Simulation summary

At the PBE level, Cl on the O site (ClO) (next to 2 Ti) in orthorhombic barium titanate (8.33% Cl) shows a cell spin magnetic moment of 1 μB and a maximum local spin moment of 0.285 μB.
At the PET-OMat-S (machine-learned potential) level, the (11-20) face of Zn3SSeTe in P3m1 (4.1 Å film) shows a specific surface energy of 0.2 J/m^2.
According to HSE06, Ag on the Mg site (AgMg) in T2-MgAl2C2 in P-3m1 (1 in 9) (remark: doubtful) has a computed width of the largest electronic gap close to EF of 1.880 eV, a cell spin magnetic moment of 0.250 μB and a maximum local spin moment of 0.039 μB.
At the r2SCAN level, high quartz (silica) shows a formation energy from the elements of -3.0 eV/atom. Experimentally, SiO2 (α-quartz) has a formation enthalpy of -910.7 kJ/mol (298 K, assessed for consistency with phase equilibria).
According to PET-OMat-S (machine-learned potential), Ge2Si3 in C2/m has a cell volume per atom of 22 Å3/atom.
According to PBEsol, rhombohedral Bi in R-3m has a cell volume per atom of 34 Å3/atom. When it is measured, the volume is 35.39 Å³/atom (diffraction).
At the r2SCAN level, MgBe3O4 in Cm shows a CBM effective mass of 0.48 m_e.
According to LDA, the (100) face of Ti2VMoN2 in Imm2 (8.0 Å film) has an average DOS within approximately ±0.2 eV of the Fermi level of 0.863 states/eV per atom.
At the HSE06@PBE level, indium monosulfide in R3m shows a computed energy gap of 1.3 eV. As measured, InS (orthorhombic, Pnnm) has a band gap of 2.07 eV (4.2 K).
At the PET-OMat-S (machine-learned potential) level, the (11-20) face of Hg3SeTe2 in P3m1 (9.1 Å film) shows a specific surface energy of 0.1 J/m^2.
At the PBE level, face-centered cubic platinum shows a free-carrier plasma energy averaged over all directions of 8.482 eV and a direction-averaged resistivity scaling figure of merit (ρ0λ) of 3.596 10⁻¹⁶ Ω m². When Pt (Fm-3m) is measured, the plasma energy is 5.1 eV.
At the PBE level, AlGa3Sb2Bi2 in C2 shows a mixing enthalpy with respect to I-42d Ga2SbBi and I-42d Al2SbBi of 2.952 meV atom⁻¹.